Calculated properties

KCu2Te2 (potassium copper telluride) [I4/mmm, #139] by r2SCAN => theoretical electronic band gap 0.0 eV
ZnIn2GeN4 [Pmn21, #31] by r2SCAN+rVV10 => theoretical electronic band gap 0.9 eV
Cs2AgNbTe4 (cesium silver niobium telluride) [C2, #5] by HSE06 => theoretical electronic band gap 1.7 eV
Al5BO5 [P3, #143] by DD-r2SCANH => theoretical electronic band gap 4.4 eV
YSiHBrF3 [Cmcm, #63] by HSE06 => theoretical electronic band gap 3.5 eV
(PH2F2)(BF4) [P1] by HSE06 => theoretical electronic band gap 8.7 eV
SiS2F12 [R-3m] by HSE06+D3 => theoretical electronic band gap 7.2 eV
scandium tellurate [P42/mnm, #136] by HSE06 => theoretical electronic band gap 4.3 eV
GaHf2TaO8 (gallium hafnium tantalum oxide) [I-42m, #121] by DD-r2SCANH with spin-orbit coupling => theoretical electronic band gap 5.9 eV
Mn3ScO6 (manganese scandium oxide) [Ia-3, #206] by HSE06 => theoretical electronic band gap 3.1 eV
AgZnPS4 [I-4, #82] by TASK => theoretical electronic band gap 3.3 eV; vs measured: AgZnPS4 (Pna21): band gap = 2.76 eV (powder, optical gap)
Bi4O4I3Cl [Amm2] by r2SCAN+rVV10 => theoretical electronic band gap 1.9 eV; vs measured: Bi4O4I3Cl (alloy, P4/nmm): band gap = 1.81 eV (optical absorption edge)